Calculated properties

Formula, Space group, Case, observed, Method, Remark, Result
spinel cadmium indate, -, "neutral Cd vacancy (VCd), supercell size: 28 atoms, reference: pure elements", -, r2SCAN, doubtful: it includes the strain energy of another functional's geometry, defect formation enthalpy ΔHf 6.01 eV
Cs4Si2As3P, Cm, -, -, PBEsol, -, mean bond length at the P site for 2-fold coordination 2.281 Å; mean bond length at the As site for 2-fold coordination 2.397 Å
hexagonal Cr3N8Ta4W, P-6m2, -, -, PET-OMat-S (machine-learned potential), -, elastic stiffness coefficient c44 124.2 GPa; highest zone-center phonon frequency of the computed cell 671.6 cm-1; mixing enthalpy with respect to P-6m2 TaWN2 and P-6m2 TaCrN2 -14.07 meV/atom; Poisson's ratio (Hill) 0.250; polycrystalline longitudinal sound velocity 6.352 km s⁻¹; transverse acoustic velocity vT in polycrystalline form 3.666 km s⁻¹
monoclinic MoReS4, Cm, -, -, PBE, -, electronic DOS in a window of about ±0.2 eV centered on the Fermi energy 0.436 states/eV per atom
trigonal N2TaTi, P-3m1, "(10-10) face, 7.6 Å thick layer", -, PBE, -, calculated VBM–CBM gap 0.00 eV
Pb2HfZrO6, Pmm2, -, -, PBEsol0, -, calculated VBM–CBM gap 3.80 eV
monoclinic ordered TaMoS2.5Te1.5, Cm, "In substituting for Mo (InMo) (12-fold site), 25% In-doped", -, PBE+D3(BJ), -, a 27.10 Å; lattice constant b 3.293 Å; cell length c 5.788 Å; mean distance between the dopant and its 2 nearest neighbours 2.554 Å; atomic volume change ΔΩ/Ω0 3.148 %
InGa3Al2P6, P-4m2, "neutral P-on-Al antisite, 24-atom cell, from the pure elements", -, PBE, doubtful: it includes the strain energy of another functional's geometry, defect formation enthalpy ΔHf 2.94 eV
rhombohedral HfO6SnZn2, R3, -, -, PBEsol, -, a 5.278 Å; cell length c 14.20 Å; mass per unit volume 7.617 g/cm3; average nearest-neighbor distance 1.998 Å; mean bond length at the Zn site for 3-fold coordination 1.985 Å
InGaB2Sb4, Cm, -, -, PBEsol, doubtful: it includes the strain energy of another functional's geometry, E_f 0.36 eV/atom
MgCdTe2, R3m, "(11-20) surface, 9.2 Å film", -, HSE06@PBE, -, electron affinity (EA) 3.41 eV
δ-titanium hydride, Fm-3m, "(111) face, 10.2 Å thick layer", -, PBE, -, WF 4.15 eV
trigonal zinc silicon nitride, P3m1, "(11-20) face, 9.1 Å thick layer", -, r2SCAN, -, surface formation energy 1.14 J m-2
tetragonal CuIr, P4/mmm, "neutral Cu vacancy (VCu), 32-atom host supercell", -, r2SCAN, -, mean outward displacement of first-shell atoms from the defect site -0.043 Å; largest displacement of a host atom 0.045 Å
hexagonal Cu3Sn, P63/mmc, "neutral N at an interstitial site (N_i), 24-atom host supercell", -, r2SCAN, -, electronic DOS in a window of about ±0.4 eV centered on the Fermi energy 0.292 states/eV per atom
monoclinic C2HfN3Zr4, Cm, "Cl substituting for C (ClC) (next to 3 Hf and 3 Zr), substitution level 1/6", -, PBE, -, electronic DOS in a window of about ±0.4 eV centered on the Fermi energy 0.285 states/eV per atom
orthorhombic tantalum pentoxide, Cmmm, "(010) face, 19.5 Å thick layer", "bulk Ta2O5 (Amm2): band gap = 4.0 eV (powder, diffuse reflectance)", PBEsol, -, calculated smallest direct gap 1.966 eV
monoclinic Ge2Hf2ScSi2Zr, Pm, -, -, PBEsol, -, mass per unit volume 8.226 g/cm3; average nearest-neighbor distance 2.611 Å; mean bond length at the Zr site for 7-fold coordination 2.785 Å; mean bond length at the Sc site for 7-fold coordination 2.783 Å
orthorhombic titanium orthosilicate, Pmn21, "(100) face, 4.2 Å thick layer", -, PBEsol, -, average nearest-neighbor distance 1.708 Å; slab thickness between the outermost nuclei 4.673 Å; shortest nearest-neighbor distance 1.538 Å
trigonal AlClCuN, P3m1, -, -, PBE+D3, doubtful: it includes the strain energy of another functional's geometry, E_f -0.87 eV/atom
CsCl-type HgLi, Pm-3m, "Ag substituting for Hg (AgHg), substitution level 1/16", -, SCAN, doubtful: it includes the strain energy of another functional's geometry, substitution energy 0.47 eV
monoclinic ordered BiSbSe1.5Te1.5, Cm, "sheet, layer count 1", -, LDA, doubtful, electron affinity (EA) 4.81 eV
rhombohedral C7Si6Sn, R3m, -, -, PBE, -, calculated widest gap in the density of states around EF 0.794 eV; calculated highest occupied to lowest unoccupied eigenvalue gap 0.794 eV
rhombohedral GST124, -, "(10-11) face, 11.2 Å thick layer", -, r2SCAN, -, WF 4.91 eV